First-principles data

ordered In2.5Al0.5As0.5P3.5 (R3m, No. 160), -1% biaxial strain in the (0001) plane; r²SCAN; atomic volume: 24 Å3/atom
TiRu4NiAl2 (R-3m); PBEsol+DMFT; computed energy band gap: 0.0 eV
ordered Pd4Se0.5S0.5 (P-4, No. 81), +0.8% uniaxial strain along [100]; BEEF-vdW; density of states within about 0.2 eV of the Fermi energy: 0.508 states/eV per atom
LaFe4Al8 (I4/mmm, No. 139), at 5 GPa; MACE-MPA-0 (machine-learned potential); atomic volume: 14 Å3/atom
monteponite (CdO), +2% biaxial strain in the (001) plane; revTPSS; atomic volume: 14 Å3/atom [observed: unstrained CdO (Fm-3m): volume 12.95 Å³/atom (diffraction)]
ordered In0.5Al2.5As2Bi (P3m1, No. 156), on the lattice of InAl5As4Sb2; PET-OMAD-S (machine-learned potential); bulk modulus K: 61 GPa
U2Ni3Al (P6_3/mmc, No. 194), +2.4% uniaxial strain along [11-20]; GGA-PBEsol; total magnetic moment per atom: 0.4 μB/atom
CBr2Se4 (Pna2_1, No. 33), at 0.5 GPa; rVV10; atomic volume: 26 Å3/atom [observed: CBr2Se4 (Pna21) at ambient pressure: volume 26.82 Å³/atom (diffraction)]
C9H14F6N2O4 (P2_1, No. 4); rVV10; atomic volume: 9 Å3/atom
SeO2 (P4_2/mnm, No. 136); optB88-vdW; atomic volume: 13 Å3/atom [observed: SeO2 (P42/mbc): volume 14.58 Å³/atom (139 K, diffraction)]
SrAg2Ga3 (P6/mmm, No. 191); GGA-PBEsol; density of states within about 0.2 eV of the Fermi energy: 0.280 states/eV per atom; Voigt–Reuss–Hill shear modulus: 36.15 GPa; E_Hill: 92.36 GPa; C11: 107.6 GPa; C12: 46.58 GPa; C13: 40.78 GPa
Co4Fe (R-3m, No. 166); EAM (force field); bulk modulus K: 165 GPa
Be3Zn4S5Se2 (R3m, No. 160), +6.75% shear strain between [1-100] and [0001]; HSE; computed energy band gap: 3.7 eV
Sn3SeTe2 (P-3m1, No. 164), +1% uniaxial strain along [0001], other dimensions held; GGA-PBEsol; strain energy Es: 0.623 meV per atom; σ_uniaxial (tensile > 0): 0.700 GPa
MgHgSn2Sb4 (I-4); HISS; computed minimum direct band gap: 0.509 eV; directionally averaged hole effective mass (harmonic mean): 0.086 mₑ
C3H5AuClN (P2_1/m, No. 11); r2SCAN+D3(BJ); lowest zone-centre optic mode frequency (negative when imaginary): 30.79 cm-1